Simulation summary

hybrid DFT (HSE06) predicts that α-bismuth niobate has a calculated direct gap Eg^dir of 4.53 eV, a calculated density of 7.24 g cm⁻³ and an energy relative to competing phases of -37 meV/atom. Experimentally, BiNbO4 (P-1) has a band gap of 3.36 eV (powder, diffuse reflectance). Experimentally, BiNbO4 (phase not stated) has a density of 7.297 g/cm³ (from XRD lattice parameters).